DFT results

Q: What does r²SCAN give for A15 Fe?
A: The volume is 12.0 Å³/atom.
As measured, Fe (Im-3m) has a volume of 11.76 Å³/atom (298 K, diffraction).